- Zr3NbPd2 in P4/mmm: r²SCAN volume per atom 19.1 Å³ per atom
- Cu3Au-type Pt3Cr, +1.5% isotropic strain within the (001) plane: PET-OMat-S (machine-learned potential) volume per atom 15.1 Å³ per atom; vs observed: unstrained Pt3Cr (Pm-3m): volume = 14.52 Å³/atom (diffraction)
- GaMn2C MAX phase: HSE06 volume per atom 12.0 Å³ per atom
- GaRhSr in P4/nmm, +1.5% isotropic strain within the (001) plane: MACE-MPA-0 (machine-learned potential) volume per atom 25.0 Å³ per atom
- Mo2Pd5Ir in Amm2: AM05 volume per atom 14.4 Å³ per atom
- CdCu2SiS2Se2 in Fmm2, pressurized to 0.5 GPa: PBEsol+D3 volume per atom 20.0 Å³ per atom
- NiAs-type BaO, uniaxial strain ∥ [1-100]: +2.4%: SG4 volume per atom 20.0 Å³ per atom
- AlZr4N3 in Pm-3m: GGA-PBEsol volume per atom 13.8 Å³ per atom
- SnAlSc in I4/mmm: SG4 volume per atom 20.5 Å³ per atom
- AlB2P3 in P3m1, uniaxial strain ∥ [0001]: +0.75%: PBEsol+D3(BJ) volume per atom 14.2 Å³ per atom
- Li2Hg2PSb in R3m, -1.5% uniaxial strain along [1-100]: HISS+SOC volume per atom 21.2 Å³ per atom
- KN3 in R-3m: LDA volume per atom 18.2 Å³ per atom; vs observed: KN3 (I4/mcm): volume = 16.62 Å³/atom (diffraction)
- SnPb2MgSeS3 in Pm: r²SCAN volume per atom 24.7 Å³ per atom
- CSi7 in R3m: GFN1-xTB (tight binding) volume per atom 19.3 Å³ per atom
- Ni6VTa in Cmmm, uniaxial strain ∥ [100]: +2%: r²SCAN volume per atom 11.6 Å³ per atom
- Sc6Mg2CO in Fm-3m: GGA-PBEsol volume per atom 18.3 Å³ per atom
- Hg4BeSe5 in I-4: HISS+SOC volume per atom 25.6 Å³ per atom
- WTiRu6 in P-6m2: GAM volume per atom 14.2 Å³ per atom
- Hf2PSe2 in R-3m: optB88-vdW volume per atom 22.4 Å³ per atom
- Ni6Ru3WMo2 in C2/m, -1.2% isotropic strain within the (001) plane: PET-OMat-S (machine-learned potential) volume per atom 12.5 Å³ per atom
- chalcopyrite CdGeP2 in I-42d, -0.5% isotropic strain within the (001) plane: HSE06 volume per atom 22.4 Å³ per atom; vs observed: unstrained CdGeP2 (I-42d): volume = 22.15 Å³/atom (diffraction)
- BeO in I4/m: r²SCAN volume per atom 8.0 Å³ per atom; vs observed: BeO (P63mc): volume = 6.90 Å³/atom (diffraction)
- Mg4PbSeTe4 in I4/mmm, pressurized to 2 GPa: SCAN+rVV10 volume per atom 25.6 Å³ per atom
- CuV3N in Pm-3m: HSE06 volume per atom 11.5 Å³ per atom